Computed values

CMgN₂(0 1 0) slab (Pnma), 6.5 Å film by HISS → calculated band gap 5.6 eV
Al₈CoTi₃ (P2/m), neutral Al monovacancy (site 3 of 5), 24-atom cell by hybrid DFT (HSE06) → density of states within about 0.4 eV of the Fermi energy 0.390 states/eV per atom
N₂SrTi, thin film exposing the (100) face, about 10 Å thick, with Ge for the outermost Ti by hybrid DFT (HSE06) → calculated band gap 1.8 eV
cubic CTi₂, B atom occupying a C lattice site, 6.25% B by DFT (PBEsol) → density of states within about 0.4 eV of the Fermi energy 0.538 states/eV per atom
GdPd₂Si₂ (Fmmm) by PBEsol+DMFT → largest paramagnetic-state d-shell local moment at long times 0.017 μB, max. d-shell μ_inst 0.754 μB, quasiparticle mass enhancement factor m*/mb 1.012
Al₅Ga₄Zn(1 1 0) slab (P2/m), 4.1 Å film by DFT (r2SCAN) → E_vac − EF 4.2 eV
Se₄V₃ (C2/m) by DFT (r2SCAN) → atomic volume 18 Å³ per atom [experimental value: volume 18.24 Å³/atom (diffraction)]
Mg₂PbPd₈Sn₃Y₂ (Cm) by DFT (PBEsol) → atomic volume 18 Å³ per atom
PdAl (P213), Ir substituting for Al, 1 in 16 by PET-OMat-S (machine-learned potential) → ΔE_sub 2.4 eV
Heusler AlCu₂Ti(1 1 0) slab, 6.3 Å film by hybrid DFT (HSE06) → density of states within about 0.2 eV of the Fermi energy 0.568 states/eV per atom
alpha-GeTe, Cr atom occupying a Ge lattice site, 12.5% Cr by Hartree-Fock → total spin moment ms of the cell 4 μB, maximum atom-resolved spin moment 4.255 μB
CoCrP2 (Pmc21) by r2SCAN+rVV10 → total magnetic moment per atom 0.3 Bohr magnetons per atom
HgISbTe(0 1 0) slab (Cm), 8.5 Å film by TASK → VBM depth below vacuum 5.2 eV
Ni₅Pt₆Zn (Immm) by PET-OMat-S (machine-learned potential) → lowest optical-branch frequency at the BZ center (negative for an imaginary mode) 76.60 cm-1
AsFeO₄(1 0 0) slab (Pmn2₁), 11.6 Å film by DFT (PBEsol) (remark: not the ground state; doubtful: the gap is so narrow that the bands may be crossed or inverted) → calculated band gap 0.1 eV
Mg2YGe2 (I4/mmm), La substituting for Y, 1 in 5 by optB88-vdW (remark: doubtful: it includes the strain energy of another functional's geometry) → ΔE_sub -0.6 eV
Cd₂MgTe₃ (Cc) by hybrid DFT (HSE06) → calculated band gap 2.1 eV
Al₂InNP₂(1 0 0) slab (Imm2), 3.8 Å film by r2SCAN+D4 → surface formation energy 0.9 J/m²
Cs4Tl4Te4SeS (P-1) by PET-OMAD-S (machine-learned potential) (remark: doubtful: the cell and its end members may not have kept one structure) → alloy formation enthalpy from the C2/m parent compounds Cs₂Tl₂Te₂S and Cs₂Tl₂Te₂Se 1.230 meV atom⁻¹
AuFeSb₄(0 1 0) slab (P2₁/c), 6.4 Å film by DFT (r2SCAN) (remark: doubtful) → E_vac − EF 4.6 eV
Zr5TiN6 (P-3m1), neutral N interstitial, 36-atom cell by HSEsol → density of states within about 0.4 eV of the Fermi energy 0.263 states/eV per atom
AgMgPdPt (Pmmm), neutral Mg antisite on the Pd site, 32-atom cell, from the pure elements by hybrid DFT (HSE06) (remark: doubtful: it includes the strain energy of another functional's geometry) → E_f -0.6 eV
As₃Y₂Zr (I4/mmm) by PET-OMat-S (machine-learned potential) → bulk elastic modulus 86 GPa
LiSe₂Zr(112̄0) slab (P3̄m1), 11.0 Å film by DFT (r2SCAN) → density of states within about 0.2 eV of the Fermi energy 0.375 states/eV per atom